Computed values

cubic Laves phase Co2Y by DFT (r2SCAN) -> magnetization M 0.67 μB/atom [experiment: Co2Y (amorphous): saturation moment per atom 1.07 μB (approximate, moment per Co atom)]
tetragonal SnCrPdO6 [P42nm] by DFT (r2SCAN) -> magnetization M 0.00 μB/atom
MnSr2Ge2O7 melilite by r2SCAN+U -> magnetization M 0.00 μB/atom
trigonal PtBaGeO6 [P312] by DFT (r2SCAN) -> magnetization M 0.00 μB/atom
rhombohedral VCrO3 [R3c] by r2SCAN+U -> magnetization M 0.00 μB/atom
monoclinic IrScO4 [P21/c] by DFT (r2SCAN) -> magnetization M 0.00 μB/atom
Ag2VF6 [P42/mnm] by r2SCAN+U -> magnetization M 0.00 μB/atom
Pt2NiGe [I4/mcm] by DFT (r2SCAN) -> magnetization M 0.00 μB/atom
tetragonal iron disilicide (FeSi2) [P4/mmm] by DFT (r2SCAN) -> magnetization M 0.05 μB/atom
monoclinic ZnCuP2O7 [C2] by DFT (r2SCAN) -> magnetization M 0.00 μB/atom
TaV(PO4)3 [R3c] by r2SCAN+U -> magnetization M 0.06 μB/atom
tetragonal MnKP [P4/nmm] by DFT (r2SCAN) -> magnetization M 0.00 μB/atom
tetragonal Cu3GdPb2Sr2O8 [P4/mmm] by DFT (r2SCAN) -> magnetization M 0.00 μB/atom
EuGa2Se4 [Cccm] by r2SCAN+rVV10 -> magnetization M 0.00 μB/atom
Cu2(AsO4)Cl [P21/m] by DFT (r2SCAN) -> magnetization M 0.00 μB/atom
orthorhombic iron telluride (FeTe) [Cmme] by r2SCAN+rVV10 -> magnetization M 0.00 μB/atom
monoclinic TiCr2Te4 [C2/m] by r2SCAN+rVV10 -> magnetization M 1.14 μB/atom
monoclinic CuBF5 [C2/c] by DFT (r2SCAN) -> magnetization M 0.00 μB/atom
monoclinic SrFe3P4O14 [P21/c] by r2SCAN+U -> magnetization M 0.00 μB/atom
orthorhombic AuF4 [Fdd2] by DFT (r2SCAN) -> magnetization M 0.00 μB/atom
monoclinic gadolinium tantalate (GdTaO4) [P2/c] by DFT (r2SCAN) -> magnetization M 0.00 μB/atom [experiment: GdTaO4 (C2/c): saturation moment per atom 1.147 μB (powder, saturating magnetisation at 2 K and 9 T)]
monoclinic AlNiLa2O6 [C2/m] by r2SCAN+U -> magnetization M 0.10 μB/atom
saltonseaite (K3NaMnCl6) [R-3c] by r2SCAN+U+rVV10 -> magnetization M 0.00 μB/atom
FeGaRuO6 [P-31c] by r2SCAN+U -> magnetization M 0.33 μB/atom